compound; space group; case; experimental value; method; computed Eg (direct) [eV]
ScNbO4; Cmmm; -1.6% uniaxial strain along [100]; unstrained ScNbO4 (monoclinic wolframite-type, P2/c): band gap 4.8 eV (powder, UV-vis diffuse reflectance); DSH; 4.504
HfAl2F8; C2/m; -; -; GW (G0W0@r²SCAN); 6.198
tetragonal TlSe; I4/mcm; -; smallest direct gap 1.05 eV (along c, polarised optical measurement); mBJ; 1.199
Pt3SeS5; R3; -; -; r²SCAN+rVV10; 0.929